DFT results

orthorhombic SnSe in #62 by r2SCAN+D3 => theoretical smallest valence-to-conduction band separation at the same k-point 1.18 eV [expt.: smallest direct gap 1.07 eV (orthorhombic (GeS-type, Pnma), single crystal, 20 K, photoreflectance)]
orthorhombic SrZrO3 in #62 by HSEsol => theoretical smallest valence-to-conduction band separation at the same k-point 5.37 eV
NaCl-type BaTe, after r2SCAN+rVV10 structural relaxation by G₀W₀@r2SCAN, plus r2SCAN's shift by spin-orbit coupling => theoretical smallest valence-to-conduction band separation at the same k-point 3.16 eV
trigonal RbFeMo2O8 in #164 by B3LYP => theoretical smallest valence-to-conduction band separation at the same k-point 3.89 eV
pyrochlore Y2Ti2O7, r2SCAN-optimized structure by B3LYP => theoretical smallest valence-to-conduction band separation at the same k-point 4.75 eV
monoclinic InSb2Se4Br in #12, after r2SCAN+rVV10 structural relaxation by CAM-B3LYP => theoretical smallest valence-to-conduction band separation at the same k-point 4.01 eV [expt.: band gap 1.35 eV (UV-vis diffuse reflectance)]
rock-salt NdN, r2SCAN-optimized structure by G₀W₀@HSE06 (remark: 4f levels left out) => theoretical smallest valence-to-conduction band separation at the same k-point 0.97 eV
orthorhombic ErBiW2O9 in #62 by LAK (remark: 4f levels left out) => theoretical smallest valence-to-conduction band separation at the same k-point 3.77 eV